Computed values

Formula	Space group	System	Functional	Result	observed
InGa$_2$N$_3$ (indium gallium nitride)	P3m1	(0001) in-plane biaxial strain of +2.4%, no out-of-plane cell relaxation	HSE06	calculated smallest direct gap 1.411 eV	-
Ruddlesden-Popper Sr2TiO4	I4/mmm	+1% biaxial strain in the (110) plane	DSH	calculated band gap 4.7 eV	unstrained Sr2TiO4 (I4/mmm): band gap 3.52 eV (powder, 295 K, diffuse reflectance)